Computed values

With HISS+SOC, we obtain for the (100) face of Bi2Se2Te (Immm) (10.6 Å film) a computed bandgap of 0.41 eV. Measurements on bulk Bi2Se2Te (alloy, R-3m) find a band gap of 0.25 eV (ARPES at 10-80 K).
With HSE06+D3(BJ), we obtain for the neutral Se vacancy (VSe) (site 4 of 6) in Ga2In2SSe3 (P1) (32-atom cell, from the pure elements) (remark: doubtful: it includes the strain energy of another functional's geometry) an energy of formation of 2.87 eV.
With r2SCAN+D3(BJ), we obtain for the neutral Bi vacancy (VBi) (site 1 of 5) in Bi5SbTe9 (P3m1) (45-atom cell, from the pure elements) an energy of formation of 2.82 eV.
With DFT (PBEsol), we obtain for a neutral Au-on-Ti antisite in TiPd4Au3 (I4/mmm) (32-atom cell, from the pure elements) an energy of formation of 1.84 eV.
With MACE-MPA-0 (machine-learned potential), we obtain for TiBi2 (I4/mcm) a G_VRH of 34.04 GPa, a Hill Young's modulus EH of 87.03 GPa, an elastic constant C11 of 117.4 GPa, an elastic constant C12 of 36.62 GPa, an elastic constant C13 of 39.80 GPa and an elastic constant C33 of 122.2 GPa.
Calculations on the (11-20) surface of Ta2W (P-3m1) (9.1 Å film) with r2SCAN+SOC yield an E_surf of 2.87 J m-2.
Calculations on the (010) face of FeNi6Pd2 (C2/m) (5.3 Å film) with DFT (PBEsol) yield a DOS within ~0.2 eV of EF of 1.454 states/eV per atom, a spin polarization near the Fermi level of -66.70 % and a maximum spin magnetic moment on a single atom of 3.146 μB.
Calculations on Ir4NiW5 (P4/mmm) with hybrid DFT (HSE06) (remark: doubtful: it includes the strain energy of another functional's geometry) yield a heat of formation of -0.20 eV per atom.
With r2SCAN+SOC, we obtain for AsCdSbSn (R3m) a DOS within ~0.2 eV of EF of 0.039 states/eV per atom.
Calculations on a neutral In vacancy (site 2 of 4) in In4GaP2Sb3 (P1) (30-atom cell, from the pure elements) with DFT (r2SCAN) (remark: doubtful) yield an energy of formation of 3.51 eV.
Calculations on the (110) surface of Y3Co2Zn (P4/mmm) (9.4 Å film) with DFT (r2SCAN) (remark: doubtful: it includes the strain energy of another functional's geometry) yield an E_surf of 1.37 J m-2.
Calculations on Co2Ni2Pt (C2/m) with PET-OMat-S (machine-learned potential) yield a lowest zone-centre optic mode frequency (negative when imaginary) of 150.9 cm⁻¹.
With DFT (r2SCAN), we obtain for a (11-20)-cut slab of AgAs2AuCa2 (about 9 Å thick, with Li for the outermost Ag) a computed bandgap of 0.83 eV.
Calculations on the (111) face of Rh3Ru (Pm-3m) (8.7 Å film) with mBEEF (remark: doubtful: it includes the strain energy of another functional's geometry) yield an E_surf of 2.16 J m-2.
Calculations on a neutral Al-on-In antisite defect (AlIn) in AlIn3O8Zn2 (R-3m) (28-atom cell, from the pure elements) with BEEF-vdW (remark: doubtful: it includes the strain energy of another functional's geometry) yield an energy of formation of -4.09 eV.
Calculations on Mg replacing Mn (MgMn) in AuMnPd2 (P4/mmm) (25% Mg) with DFT (r2SCAN) yield a DOS within ~0.4 eV of EF of 0.433 states/eV per atom, a spin polarization near the Fermi level of -6.42 %, a net spin magnetisation per cell of 13.56 μB and a maximum spin magnetic moment on a single atom of 4.327 μB.